crystal	space group	case	functional	remark	volume [Å³ per atom]	expt.
zirconium platinum bismuth antimonide (Zr6PtBiSb)	P-6, #174	-	PBEsol	-	21.7	-
Cu2AgZn intermetallic	P4/mmm, #123	-	PET-OMat-S (machine-learned potential)	-	13.9	-
RuRhAl2 intermetallic	Fm-3m, #225	-	r2SCAN+rVV10	-	13.1	-
ZnSc2Au intermetallic	Fm-3m, #225	-	r²SCAN	-	18.9	-
HgYAuGa	F-43m	-	HSE06	-	20.7	-
Pt3Ni2Ag	P4/mmm	-	MS0	doubtful	13.8	-
In3GaSe2S2	Cm, #8	at 6 GPa	r2SCAN+D3(BJ)	-	21.1	-
Y2Co2Cu intermetallic	Immm, #71	-	PET-OMat-S (machine-learned potential)	-	17.7	-
Cs2RbMg3H9	R-3m	-	r2SCAN+SOC	-	16.1	-
MgScNO	P4/mmm, #123	-	r2SCAN+rVV10	-	10.5	-
BaSrPdGa	R3m	-	vdW-DF3-opt1	-	34.4	-
In2GaP2Sb	P1, #1	-	r²SCAN	-	26.5	-
body-centered cubic barium	-	+3% biaxial strain in the (001) plane	HSEsol	-	64.6	unstrained Ba (Im-3m): volume 63.44 Å³/atom (300 K, diffraction)
chromium molybdenum vanadium nitride (Cr2MoVN4)	P3m1, #156	+2.4% biaxial strain in the (0001) plane	r2SCAN+rVV10	-	9.0	-
MgZrGa2	P4/mmm	-	vdW-DF-C09	-	17.8	-
Rb2SeF6	Fm-3m, #225	-	LDA	-	15.2	-
rhombohedral ScCuO2	-	+0.5% biaxial strain in the (11-20) plane	HSE06	-	12.9	unstrained ScCuO2 (R-3m): volume 12.75 Å³/atom (diffraction)
YZrAl6 intermetallic	P-6m2, #187	-	PET-OMat-S (machine-learned potential)	-	18.4	-
Ca2Mg3Pd2	C2/m	-	r2SCAN+rVV10	-	22.5	-
Sn2Zn2S3Se	P3m1, #156	-	SCAN	-	26.4	-
yttrium dialuminide (YAl2)	P6/mmm, #191	+1% biaxial strain in the (0001) plane	MACE-MPA-0 (machine-learned potential)	-	21.1	-
Rb2NbSeBr5	I4mm, #107	-	PBEsol	-	31.6	-
strontium hafnate (SrHfO3)	Cmcm, #63	+1.5% biaxial strain in the (010) plane	optPBE-vdW	-	14.2	-
BaAl2 intermetallic	Fd-3m, #227	-	r²SCAN	-	25.7	-